Formula; Symmetry; Case; experiment; Method; Remark; Result
rutile-based superlattice of TiO2 and HfO2 layered parallel to the (100) plane; -; alternating 3 and 3 cation layers, zero stress, space group P2, axes of the ideal rutile cell; -; LDA; not checked against measurements; "unit cell parameter a 4.673 Å; lattice constant b 4.656 Å; unit-cell dimension c 3.094 Å; V/Z 33.67 Å3; maximum deviation from 90° of the angles between lattice vectors 0.3 degrees"
CaCu5-type Cu5Y; -; -; a = 4.984, c = 4.117 Å (diffraction); PBEsol; -; "unit-cell parameter a 4.9581 Å; cell length c 4.023 Å"
Gd-doped wurtzite AlN with Gd on 16.7% of cation sites; -; σ = 0, single SQS configuration, Al40Gd8N48; -; r²SCAN; not checked against measurements; "a lattice parameter 3.232 Å; cell length c 5.115 Å"
Zr2Ga3; Fdd2; axes c < a < b; a = 9.444, b = 13.755, c = 5.497 Å (diffraction, on the paper's own axes); r²SCAN; -; "unit-cell parameter a 9.457 Å; lattice constant b 13.808 Å; cell length c 5.498 Å"